cubic magnesium zinc oxide MgZn3O4 (P-43m), ε_[001] = +1.5%, uniaxial; GLLB-SC; computed band gap: 3.13 eV; vs measured: MgZn3O4 (alloy, P63mc): band gap 3.83 eV (film, optical absorption)
orthorhombic indium sesquitelluride (Imm2), ε_[001] = +2%, uniaxial; DFT-PBE; longest distance from Te to its first shell of neighbours: 2.896 Å; mean transverse strain: -0.418 %
HfSSe (P3m1); optB88-vdW; formation energy: -1.66 eV per atom
tetragonal cesium sodium gold chloride Cs2NaAuCl6 (I4/mmm), +2.4% biaxial (110) strain at constant perpendicular cell length; PBE+D3(BJ); energy relative to the unstrained cell: 3.751 meV/atom; mean in-plane stress, positive in tension: 0.752 GPa
trigonal gallium indium phosphide Ga5InP6 (P3m1), fixed Ga5InAs6 cell; DFT-PBEsol; electron effective mass: 0.04 electron masses
Nb3WSi8 (Immm), on the lattice of Mo3WSi8; DFT-PBE; mean distance to the nearest neighbour: 2.610 Å; mean distance from the Nb site to its 10 nearest neighbours: 2.632 Å
AlB3N4 (Imm2); MACE-MPA-0+D3(BJ) (machine-learned potential); volume: 9.4 Å³ per atom
tetragonal strontium magnesium nitride SrMg2N2 (P4mm), ε_[100] = -1%, uniaxial; DFT-PBEsol; static dielectric constant: 22.3